LDA run on HgZr₃ (Pm3̄n) finished: volume per atom = 20.4 Å3/atom [experimental value: volume = 21.48 Å³/atom (diffraction)]
PBEsol run on BGaO₈P₂ (P4̄), 1 + 1 superlattice finished: Hill shear modulus = 28.00 GPa, Young's modulus E in the Hill approximation = 67.93 GPa, Poisson's ratio (Hill) = 0.213, longitudinal wave speed cL in a polycrystal = 5.063 km s⁻¹, transverse wave speed cT in a polycrystalline solid = 3.058 km s⁻¹, Debye temperature from elastic wave velocities = 433.7 K
PET-OMat-S (machine-learned potential) run on PdIrCo2Si4 (Pm), 2 + 2 superlattice finished: volume per atom = 13.2 Å3/atom
MACE-MPA-0 (machine-learned potential) run on CNNbZr (P4mm), 4 + 4 superlattice finished: ΔEf = -1.04 eV per atom
PBEsol run on Co₂NiPtSi₄ (Pmm2), 1 + 1 superlattice finished: crystallographic density Dx = 8.414 g/cm³, mean nearest-neighbour (NN) spacing = 2.328 Å, lattice parameter a = 3.179 Å, b-axis lattice constant = 6.244 Å, c-axis lattice parameter = 4.811 Å, mean interatomic distance between nickel and its 6 nearest neighbouring atoms = 2.360 Å
r2SCAN run on CdSSeZn (P3m1) finished: directional harmonic mean hole mass ⟨1/mh*⟩⁻¹ = 0.352 mₑ
LDA run on CdCl₂, free-standing 2D crystal, two layers, parallel, Cl over a deeper Cl finished: theoretical smallest valence-to-conduction band gap at the same k-point = 3.445 eV
PBEsol run on CuRh (R3̄m), 2 + 2 superlattice finished: volume per atom = 12.6 Å3/atom
PW91 run on Al₂BaLaSi₂ (P6/mmm), 2 + 2 superlattice (remark: doubtful: it includes the strain energy of another functional's geometry) finished: ΔEf = -0.43 eV per atom
optB88-vdW run on NZr (P6₃/mmc) finished: volume per atom = 12.3 Å3/atom [experimental value: NZr (Fm-3m): volume = 11.99 Å³/atom (diffraction)]
PBE run on N₂SrZn₂ (P3̄m1) finished: crystallographic density Dx = 5.940 g/cm³, mean nearest-neighbour (NN) spacing = 2.251 Å, lattice parameter a = 3.563 Å, c-axis lattice parameter = 6.266 Å, mean interatomic distance between zinc and its 4 nearest neighbouring atoms = 2.164 Å
PBEsol run on Mo₃Nb₂W₃ (R3̄m), 1 + 1 superlattice finished: volume per atom = 15.9 Å3/atom
LDA run on Br₂Fe, free-standing 2D crystal (remark: doubtful: it includes the strain energy of another functional's geometry) finished: ΔEf = -0.58 eV per atom
PBEsol run on CHf₄N₃ (C2/m) finished: density of states N(E) averaged over approximately EF ± 0.4 eV = 0.258 states/eV per atom
PBE run on C₂NbTa₂V (P3m1), 2 + 2 superlattice finished: volume per atom = 13.3 Å3/atom
r²SCAN+rVV10 run on S₂Ta, free-standing 2D crystal (remark: doubtful: it includes the strain energy of another functional's geometry) finished: ΔEf = -1.16 eV per atom